AlV$_{2}$ [P4$_{2}$/mnm], under biaxial strain of -3.6% in the (001) plane, other dimensions fixed; r2SCAN meta-GGA; density of states within about 0.4 eV of the Fermi level 0.799 states/eV per atom; energy relative to the unstrained cell 48.81 meV/atom; mean in-plane stress, positive in tension -17.19 GPa
SrMgCuSb2 [P3m1]; MACE-MPA-0 (machine-learned potential); volume 28.3 Å³/atom
LuSi$_{2}$TaO$_{8}$ [I$\bar{4}$m2]; SevenNet-l3i5 (machine-learned potential); shear modulus (Hill average) 97.39 GPa; Young's modulus (Hill average) 254.6 GPa; elastic constant C11 399.8 GPa; elastic constant C12 80.10 GPa; elastic constant C13 142.1 GPa; elastic constant C33 473.7 GPa
RuCoSi2 [P4/mmm]; MACE-MPA-0 (machine-learned potential); shear modulus (Hill average) 88.17 GPa; Young's modulus (Hill average) 238.0 GPa; elastic constant C11 392.5 GPa; elastic constant C12 190.6 GPa; elastic constant C13 195.4 GPa; elastic constant C33 429.4 GPa
GaFe$_{2}$As [P2$_{1}$], (001) biaxial strain, ε = +1%; optB88-vdW; density of states within about 0.2 eV of the Fermi level 1.049 states/eV per atom
W$_{2}$CO [P$\bar{6}$m2]; r2SCAN meta-GGA; calculated band gap 0.00 eV
Mn2CoNiP2 [Pmn21], +3% biaxial strain in the (001) plane; DFT (PBEsol); volume 11.3 Å³/atom
VMoS$_{4}$ [P$\bar{6}$m2]; PBE+D3(BJ); net magnetic moment 0.13 μB/atom
Al$_{4}$N$_{3}$F$_{3}$ [C2]; DFT (PBE); shortest distance from Al to its first shell of neighbours 1.854 Å; longest distance from Al to its first shell of neighbours 2.142 Å
TiMoRh3Co3 [P4mm], +1.6% biaxial strain in the (001) plane; PET-OMat-S (machine-learned potential); volume 13.1 Å³/atom
brannerite-type CdV2O6 [C2/m], +1% biaxial strain in the (010) plane; DFT (PBEsol); mean electron effective mass 1.67 m_e
cubic AlLaO3 [Pm-3m]; HSE06 hybrid DFT; calculated band gap 4.88 eV; vs observed: AlLaO3 (perovskite): band gap 5.6 eV (d-state bandgap)
InBSH4 [F-43m]; PET-MAD-S 1.6 (machine-learned potential); formation energy 0.15 eV/atom
Ga$_{2}$Co [P4/mmm]; PET-OMat-S (machine-learned potential); lowest optical phonon at the zone centre (negative if imaginary) 105.5 cm⁻¹
ZrTiSe4 [P-4m2]; RPBE (remark: doubtful: the gap is so narrow that the bands may be crossed or inverted); calculated band gap 0.06 eV
NbAuCGe [R3m]; PET-MAD-S 1.6 (machine-learned potential); volume 17.8 Å³/atom
MoCo3 [P-6m2], on the lattice of MoRu3; DFT (PBE); density of states within about 0.2 eV of the Fermi level 1.295 states/eV per atom; mean Fermi velocity 2.659 10⁵ m/s; spin polarisation near the Fermi level -49.82 %; largest spin moment on one atom 1.922 μB
VHfSSe$_{3}$, atomically thin sheet; DFT (PBE); density of states within about 0.2 eV of the Fermi level 0.448 states/eV per atom; spin polarisation near the Fermi level 78.37 %; largest spin moment on one atom 1.258 μB
calcium nitride hydride [P$\bar{3}$m1], using the Ca$_{2}$NF cell parameters; DFT (PBE); elastic constant C33 108.3 GPa; elastic constant C44 8.93 GPa
Be$_{3}$Ni [Pm$\bar{3}$m]; DFT (PBEsol); formation energy -0.27 eV/atom
Y6AlN7 [C2/m]; DFT (PBE); transverse speed of sound in a polycrystal 4.333 km/s; elastic Debye temperature 592.5 K
rock-salt tantalum monocarbide [Fm$\bar{3}$m]; r2SCAN+SOC; density of states within about 0.2 eV of the Fermi level 0.303 states/eV per atom; mean Fermi velocity 9.938 10⁵ m/s
gold monoiodide [P4$_{2}$/ncm]; LDA (VWN); hole mass (harmonic mean over directions) 0.464 m_e
B2 RhIn; DFT (PBEsol); bulk modulus 175 GPa
WSSe [P$\bar{3}$m1], +1.5% uniaxial strain parallel to [11$\bar{2}$0]; CHGNet 0.3.0+D3(BJ) (machine-learned potential) (remark: without LO-TO splitting); highest zone-center phonon frequency 381 cm-1; vs observed: WSSe (Janus 2H-type monolayer, P3m1): highest zone-centre phonon 420 cm⁻¹ (monolayer, 298 K, Raman)
zinc-blende Si$_{0.5}$Ge$_{0.5}$ [F$\bar{4}$3m]; HSE06 hybrid DFT; calculated smallest direct gap 2.624 eV
SiWO$_{5}$ [Pm]; rev-vdW-DF2; calculated smallest direct gap 2.801 eV
alpha-iron, +0.75% uniaxial strain parallel to [110]; DFT (PBEsol); net magnetic moment 2.15 μB/atom; vs observed: unstrained Fe (Im-3m): saturation moment per atom 2.2 μB (bulk)
Ga$_{3}$PAs$_{2}$ [Imm2], shear strain of +1.12% between the [010] and [100] directions; DFT (PBEsol); energy relative to the unstrained cell 0.271 meV/atom; shear stress 0.362 GPa
ordered AlSe$_{0.5}$S$_{0.5}$ [P$\bar{6}$m2], (0001) biaxial strain, ε = +0.8%; PBE+D3(BJ); volume 23.2 Å³/atom
PbSnSTe [Pmmn]; r2SCAN meta-GGA (remark: doubtful: so small a gap may close between the k-points); calculated band gap 0.04 eV
lithium orthogermanate [P$\bar{1}$], (001) biaxial strain, ε = +1%; rigid-ion Morse (force field); volume 10.4 Å³/atom; vs observed: unstrained Li4GeO4 (Cmcm): volume 9.60 Å³/atom (diffraction)